PtLa2Ge (space group No. 38) | r²SCAN | electron-phonon resistivity at 300 K: 52.4 uOhm cm
CuCNTe (space group No. 160) | SCAN (remark: doubtful: it includes the strain energy of another functional's geometry) | formation energy: 0.32 eV/atom
Pb4CdSe5 (space group R-3m) | r²SCAN | softest optical mode frequency at q = 0 (negative if unstable): 31.50 1/cm
PtRu3Lu2 (space group No. 166) | BEEF-vdW | formation energy: -0.53 eV/atom
Mg2ZnSSe2 (space group P3m1) | PET-MAD-S 1.6 (machine-learned potential) | mean atomic volume: 24.0 Å^3/atom
ordered SrAs0.25P2.75 (space group No. 1) | DSH | theoretical lowest direct band-gap energy E_dir: 2.288 eV
Al2InBaGe (space group No. 44) | HSE | theoretical energy band gap: 0.00 eV
SnNi3 (space group No. 139) | PET-OMat-S (machine-learned potential) | mean atomic volume: 12.9 Å^3/atom; vs measured: SnNi3 (Fm-3m): volume 13.37 Å³/atom (diffraction)
Cu4ZrLi (space group No. 216) | r²SCAN | mean atomic volume: 13.8 Å^3/atom
NbTa4MoC6 (space group No. 156) | HSE12s | mean density of states in a window of roughly ±0.4 eV centred on EF: 0.308 states/eV per atom
Cd2KCsSPo2 (space group No. 8) | rev-vdW-DF2 | theoretical lowest direct band-gap energy E_dir: 0.926 eV
Nb2CuSb3 (space group No. 115), +1.5% [001] uniaxial strain, lateral dimensions fixed | r²SCAN (remark: without LO-TO splitting) | highest-frequency Γ mode without LO–TO splitting: 214 1/cm